{"compound": "Au3Ga3Bi2", "space_group": "Pmm2", "method": "PET-OMAD-S (machine-learned potential)", "GH [GPa]": 11.46, "Young's modulus (Voigt–Reuss–Hill average) [GPa]": 32.58, "isotropic Poisson ratio (VRH)": 0.422, "aggregate compressional wave velocity VP [km/s]": 2.793, "aggregate shear-wave velocity VS [km/s]": 1.028, "θD^el [K]": 121.6}
{"compound": "KI", "space_group": "Fm-3m", "method": "PET-OMAD-S+D3(BJ) (machine-learned potential)", "GH [GPa]": 6.40, "Young's modulus (Voigt–Reuss–Hill average) [GPa]": 16.89, "stiffness matrix element C11 [GPa]": 39.55, "stiffness matrix element C12 [GPa]": 3.63, "stiffness matrix element C44 [GPa]": 2.65, "isotropic Poisson ratio (VRH)": 0.320, "lab value": "shear modulus 6.21 GPa, Young's modulus 15 GPa (polycrystal, 298 K), C11 27.6 GPa (295 K), C12 4.3 GPa (rocksalt), C44 3.64 GPa (ultrasonic pulse technique), Poisson's ratio 0.289 (rock salt, single crystal, 295 K, Hill average of single-crystal constants, ultrasonic pulse)"}
{"compound": "Al3P2As", "space_group": "I-4m2, No. 119", "method": "MACE-MPA-0+D3(BJ) (machine-learned potential)", "GH [GPa]": 41.27, "Young's modulus (Voigt–Reuss–Hill average) [GPa]": 108.8, "stiffness matrix element C11 [GPa]": 164.4, "stiffness matrix element C12 [GPa]": 49.33, "stiffness matrix element C13 [GPa]": 83.61, "stiffness matrix element C33 [GPa]": 132.8}
{"compound": "Mn4Sn2CN", "space_group": "P-3m1, No. 164", "method": "PET-OMat-S (machine-learned potential)", "GH [GPa]": 56.06, "Young's modulus (Voigt–Reuss–Hill average) [GPa]": 147.2, "stiffness matrix element C11 [GPa]": 222.9, "stiffness matrix element C12 [GPa]": 104.8, "stiffness matrix element C13 [GPa]": 74.14, "stiffness matrix element C33 [GPa]": 225.8}
{"compound": "Zn6S2Se3Te", "space_group": "P3m1", "method": "MACE-MPA-0 (machine-learned potential)", "GH [GPa]": 23.80, "Young's modulus (Voigt–Reuss–Hill average) [GPa]": 62.59, "stiffness matrix element C11 [GPa]": 88.62, "stiffness matrix element C12 [GPa]": 43.37, "stiffness matrix element C13 [GPa]": 33.13, "stiffness matrix element C33 [GPa]": 111.8}
{"compound": "K2PtF4 (potassium platinum fluoride)", "space_group": "I4/mmm, No. 139", "method": "MACE-MPA-0 (machine-learned potential)", "GH [GPa]": 11.52, "Young's modulus (Voigt–Reuss–Hill average) [GPa]": 31.30, "stiffness matrix element C11 [GPa]": 50.90, "stiffness matrix element C12 [GPa]": 33.77, "stiffness matrix element C13 [GPa]": 25.19, "stiffness matrix element C33 [GPa]": 61.38}
{"compound": "Ni-Ag-Cu compound NiAgCu", "space_group": "P3m1, No. 156", "method": "PET-OMat-S (machine-learned potential)", "GH [GPa]": 48.94, "Young's modulus (Voigt–Reuss–Hill average) [GPa]": 131.0, "stiffness matrix element C11 [GPa]": 221.5, "stiffness matrix element C12 [GPa]": 104.4, "stiffness matrix element C13 [GPa]": 84.99, "stiffness matrix element C33 [GPa]": 225.7}
{"compound": "AsPS3", "space_group": "C2/m, No. 12", "method": "PET-OMAD-S+D3(BJ) (machine-learned potential)", "GH [GPa]": 31.01, "Young's modulus (Voigt–Reuss–Hill average) [GPa]": 70.60, "isotropic Poisson ratio (VRH)": 0.138}